Formula & Space group & Case & Theory & Remark & Volume [Å³ per atom] & experiment \\
\hline
Cd4Sb6ICl & C2 & - & DFT-r2SCAN & - & 33 & - \\
HfZrSi2O8 & I-4m2 & - & RPBE+U & - & 11 & - \\
Ti3Mo5CN7 & Cm & - & DFT-PBE & - & 10 & - \\
Pb2SnZrS2O4 & I4/m & - & DFT (LDA) & - & 16 & - \\
monoclinic HfO2 & P2_1/c & at p = 3 GPa & DFT-PBEsol & - & 11 & HfO2 (P21/c) at ambient pressure: volume = 11.53 Å³/atom (diffraction) \\
LaTiAl4 intermetallic & P6/mmm & uniaxial strain ε = +3% along [11-20] & rev-vdW-DF2 & - & 20 & - \\
hafnium tantalum niobium carbide HfTa2Nb2C5 & Cm & under biaxial strain of +1.6% in the (001) plane & PET-OMAD-S (machine-learned potential) & - & 11 & - \\
ZrRu2Nb2N5 & Imm2 & at 15 GPa & MACE-MPA-0 (machine-learned potential) & - & 10 & - \\
Ru7Co & Im-3m & - & DFT-PBEsol & doubtful & 13 & - \\
Ca3CS & Pm-3m & - & DFT (LDA) & - & 22 & - \\
ordered TiS1.75Se0.25 & P3m1 & - & r2SCAN+D3(BJ) & - & 20 & - \\
ordered W0.5Mo0.5N & Imm2 & under biaxial strain of +0.8% in the (010) plane & DFT-PBEsol & - & 10 & - \\